First-principles data

DFT-PBEsol run on In6AsSb5 in P3m1 finished: bulk modulus = 44 GPa
DFT (LDA) run on HgTe (mercury telluride) in F-43m, No. 216 finished: bulk modulus = 46 GPa [experimental value: bulk modulus = 42.3 GPa]
PET-OMAD-S (machine-learned potential) run on ordered Pt2Si0.75Ge0.25 in P4/mmm, No. 123 finished: bulk modulus = 211 GPa
DFT-PBEsol run on Co3Au in Pm-3m finished: bulk modulus = 214 GPa
PET-OMat-S (machine-learned potential) run on Ni3Al4 in R-3m, No. 166 finished: bulk modulus = 123 GPa
PET-OMat-S (machine-learned potential) run on Fe5Co4Ni in P4/mmm, No. 123 finished: bulk modulus = 168 GPa
PET-OMat-S (machine-learned potential) run on La7Sc in P-6m2, No. 187 finished: bulk modulus = 25 GPa
DFT (LDA) run on YSc2AlO6 in R3, No. 146 finished: bulk modulus = 196 GPa
DFT-PBE run on MgCdZn2O4 in I4/mmm finished: bulk modulus = 140 GPa
Stillinger-Weber (force field) run on ordered HgTe0.75Se0.25 in P-43m, No. 215 finished: bulk modulus = 44 GPa
MEAM (force field) run on SiC3 in P-4m2 finished: bulk modulus = 179 GPa
DFT-PBE run on ordered Ta0.5Nb0.5P in Imm2, No. 44 finished: bulk modulus = 198 GPa
SevenNet-l3i5 (machine-learned potential) run on Cr3MoFeCoB4 in Pm, No. 6 finished: bulk modulus = 292 GPa
PET-MAD-S 1.6 (machine-learned potential) run on LiBe2PbGe in P4/nmm, No. 129 finished: bulk modulus = 57 GPa
SevenNet-0+D3(BJ) (machine-learned potential) run on ordered Sb2S0.5Se1.5Te in Cm, No. 8 finished: bulk modulus = 39 GPa
PET-OMat-S (machine-learned potential) run on TiVSi4 in P2/c, No. 13 finished: bulk modulus = 154 GPa
MACE-MPA-0+D3(BJ) (machine-learned potential) run on ordered Sn0.25Si0.75C in P-43m, No. 215 finished: bulk modulus = 184 GPa
MACE-MPA-0+D3(BJ) (machine-learned potential) run on sinoite (disilicon dinitride oxide) finished: bulk modulus = 100 GPa
MACE-MPA-0 (machine-learned potential) run on MnCoSeTe in P3m1 finished: bulk modulus = 63 GPa
SevenNet-0 (machine-learned potential) run on CoPtAuCu in Pmm2, No. 25 finished: bulk modulus = 155 GPa
Stillinger-Weber (force field) run on ordered Zn0.5Cd0.5S in P-4m2, No. 115 finished: bulk modulus = 74 GPa
PET-OMAD-S (machine-learned potential) run on ordered InSb0.5As0.5 in P-4m2, No. 115 finished: bulk modulus = 45 GPa
PET-OMAD-S (machine-learned potential) run on HfZr2Ti3N6 in C2/m, No. 12 finished: bulk modulus = 263 GPa
GFN1-xTB (tight binding) run on ZrGeSi4N8 in Pm, No. 6 finished: bulk modulus = 126 GPa
DFT-PBEsol run on Bi4O4TeSe in Cmmm, No. 65 finished: bulk modulus = 83 GPa
DFT (LDA) run on NbWO4 in Cmmm, No. 65 finished: bulk modulus = 296 GPa
SevenNet-l3i5 (machine-learned potential) run on SiGeS4O12 in P-1 finished: bulk modulus = 36 GPa
PET-OMat-S (machine-learned potential) run on Al2B2PN3 in P3m1, No. 156 finished: bulk modulus = 190 GPa
MACE-MPA-0 (machine-learned potential) run on Al6As5Sb in P3m1, No. 156 finished: bulk modulus = 76 GPa
PET-OMAD-S (machine-learned potential) run on ScIn3Ga2N6 in Cm, No. 8 finished: bulk modulus = 145 GPa
SevenNet-l3i5 (machine-learned potential) run on CsAlS2 in C2/c finished: bulk modulus = 12 GPa
SevenNet-l3i5+D3(BJ) (machine-learned potential) run on ZnGeN2 in R3m finished: bulk modulus = 169 GPa